DFT results

crystal & space group & system & theory & result & lab value \\
\hline
C12H10Cl2HgN2O4 & P-1 & - & r²SCAN+D3(BJ) & theoretical min. direct gap 2.499 eV & - \\
orthorhombic copper indium disulfide (CuInS₂) & Fdd2, #43 & I4̄2d-ordered & MACE-MPA-0 (machine-learned potential) & average volume per atom 21.9 Å³/atom & CuInS2 (I-42d): volume = 21.04 Å³/atom (diffraction) \\